With DD-PBE0, we obtain for tetragonal Na$_2$AlH$_5$ (P4/mmm, #123) (+3.6% biaxial strain in the (110) plane) a strong-absorption edge at α = 10 × 10⁴ cm⁻¹ of 7.072 eV, a reflectivity R(λ = 589 nm) of 5.576 %, a refractive index at a wavelength of 589 nm of 1.618, an imaginary part of the refractive index at 589 nm of 0.000, a refractive index at a wavelength of 193 nm of 2.028 and an imaginary part of the refractive index at 193 nm of 0.027.
Calculations on triclinic ordered ZrMo$_{1.5}$W$_{0.5}$O$_8$ (P1, #1) (+1% biaxial strain in the (001) plane) with DFT (PBEsol) yield an effective mass of electrons of 1.84 m_e.
With DFT (r2SCAN), we obtain for monoclinic InGeP (Cm, #8) a DOS within ~0.2 eV of E$_F$ of 0.325 states/eV per atom.
Calculations on tetragonal CrPt$_4$AuP (P4/mmm, #123) with DFT (PBEsol) yield a DOS within ~0.2 eV of E$_F$ of 0.739 states/eV per atom, a DOS spin polarization near E$_F$ of 65.08 %, an isotropic shear modulus μ (Hill approximation) of 60.62 GPa, a modulus of elasticity (Hill average) of 166.9 GPa, a C11 of 286.4 GPa and a C12 of 223.5 GPa.
Calculations on IrIn2BiO8 (Cmmm) with DFT (LDA) yield a DOS within ~0.4 eV of E$_F$ of 0.335 states/eV per atom, a DOS spin polarization near E$_F$ of 7.58 % and a maximum local spin moment of 0.589 μB.
Calculations on tetragonal YSc$_2$As$_3$ (I4/mmm, #139) with vdW-DF3-opt1 yield a formation enthalpy of -1.48 eV/atom.
Calculations on triclinic Sn$_2$H$_7$N$_3$O$_2$ (P$\bar{1}$, #2) with HSE06+D3(BJ) yield a volume of 11.9 Å3/atom.
With DFT (r2SCAN), we obtain for Ca2Al3Ga5 (Amm2) (+1% biaxial strain in the (010) plane) a DOS within ~0.2 eV of E$_F$ of 0.208 states/eV per atom, a strain energy of 1.416 meV atom⁻¹ and a mean in-plane stress σ$_∥$ (positive = tensile) of 1.160 GPa.
Calculations on monoclinic Au$_4$Ag$_2$Cd$_3$ (C2/m, #12) (-1.6% biaxial strain in the (010) plane) with hybrid DFT (HSE06) (remark: doubtful: the k-mesh, or the interpolation on it, may be too coarse) yield a strain energy of 5.197 meV atom⁻¹ and a mean in-plane stress σ$_∥$ (positive = tensile) of -3.056 GPa.
With r2SCAN+rVV10, we obtain for Ba3SrNi2P2O12 (P-4m2) a net magnetization of 0.30 μB per atom.
With GW (G₀W₀@r2SCAN), we obtain for monoclinic ordered KTa$_{0.5}$Nb$_{0.5}$O$_3$ (Cm, #8) a theoretical minimum direct band gap of 3.775 eV.
Calculations on hexagonal yttrium monosulfide (P6$_3$/mmc, #194) (started as wurtzite) with PET-OMat-S (machine-learned potential) yield a formation enthalpy of -1.79 eV/atom.
With HSE06+D3, we obtain for triclinic C$_6$H$_8$N$_{10}$O$_{10}$ (P$\bar{1}$, #2) (+1.6% biaxial strain in the (010) plane, other dimensions held) a theoretical VBM–CBM gap of 3.61 eV.
Calculations on C18H14O2Se2 (P-1) (+0.75% biaxial strain in the (010) plane) with r2SCAN+rVV10+SOC (remark: doubtful) yield an effective mass of electrons of 1.21 m_e.
Calculations on orthorhombic aluminum arsenate (C222$_1$, #20) (-1% biaxial strain in the (001) plane) with DFT (r2SCAN) yield an effective mass of electrons of 0.53 m_e.
With DFT (PBEsol), we obtain for orthorhombic RuRh$_4$Si$_5$ (Cmmm, #65) a volume of 12.7 Å3/atom.
With DFT (PBEsol), we obtain for rhombohedral Pt$_3$Tl$_2$SeS (R3m, #160) a volume of 20.3 Å3/atom.
With hybrid DFT (HSE06), we obtain for cubic Cs$_2$LiNF$_6$ (Fm$\bar{3}$m, #225) (at 9 GPa) a lowest zone-center optical phonon frequency (negative if imaginary) of -424.2 cm-1.
Calculations on rhombohedral VIn$_2$AlO$_6$ (R3, #146) with DFT (PBEsol) yield a net magnetization of 0.20 μB per atom.
Calculations on tetragonal MgLi$_2$PbS$_4$ (I$\bar{4}$2m, #121) with PBEsol+D3(BJ) yield a θ$_D$^el of 234.3 K.
Calculations on tetragonal CoPt$_6$Ni (P4/mmm, #123) with DFT (PBEsol) yield a C11 of 379.7 GPa, a C12 of 216.4 GPa, a C13 of 215.9 GPa, a C33 of 378.9 GPa, a C44 of 133.8 GPa and a Poisson's ratio ν$_H$ in the Hill approximation of 0.321.
With HISS+SOC, we obtain for monoclinic C$_{13}$H$_9$BrN$_2$O$_2$S (P2$_1$/c, #14) a theoretical VBM–CBM gap of 2.90 eV.
With SCAN0, we obtain for orthorhombic YGaS$_3$ (Pnma, #62) a theoretical minimum direct band gap of 3.152 eV.
With DFT (r2SCAN), we obtain for rhombohedral Sc$_2$Al$_3$BN$_6$ (R3, #146) (+3% biaxial strain in the (0001) plane) a volume of 10.9 Å3/atom.
Calculations on tetragonal UCoGa$_5$ (P4/mmm, #123) (+0.5% biaxial strain in the (001) plane) with DFT (PBEsol) yield a volume of 16.6 Å3/atom. Measurements on unstrained UCoGa5 (P4/mmm) find a volume of 17.24 Å³/atom (diffraction).
Calculations on trigonal BaMg$_2$P$_2$O$_8$ (P$\bar{3}$, #147) with hybrid DFT (HSE06) (remark: doubtful) yield a hole conductivity effective mass (directional harmonic mean) of 6.730 m_e.
Calculations on 4H-zinc sulphide (+1% biaxial strain in the (11-20) plane) with PET-MAD-S 1.6 (machine-learned potential) yield a volume of 19.8 Å3/atom. Experiment gives unstrained ZnS (4-layer polytype, P63mc) a volume of 19.81 Å³/atom (diffraction).
Calculations on CsRbLiSb (P21/m) with AM05 yield a volume of 41.1 Å3/atom.
With PBEsol+DMFT, we obtain for Pd4In3Sn2Sb (P3m1) a largest persistent d-electron local moment in the paramagnet of 0.016 μB, a maximum equal-time d-shell moment of 0.709 μB and a QP mass enhancement of 1.006.
With DFT (r2SCAN), we obtain for monoclinic HfTa$_3$Si$_2$Ge$_2$ (Pm, #6) an average distance from the Ta site to its 7 nearest neighbors of 2.691 angstrom.
With DFT (r2SCAN), we obtain for monoclinic TaNb$_2$Ni$_2$Al$_7$ (Cm, #8) (-1% biaxial strain in the (100) plane) a theoretical VBM–CBM gap of 0.00 eV.
Calculations on orthorhombic Sc$_2$Ir$_2$Zn (Immm, #71) with AM05 (remark: doubtful: it includes the strain energy of another functional's geometry) yield a formation enthalpy of -0.71 eV/atom.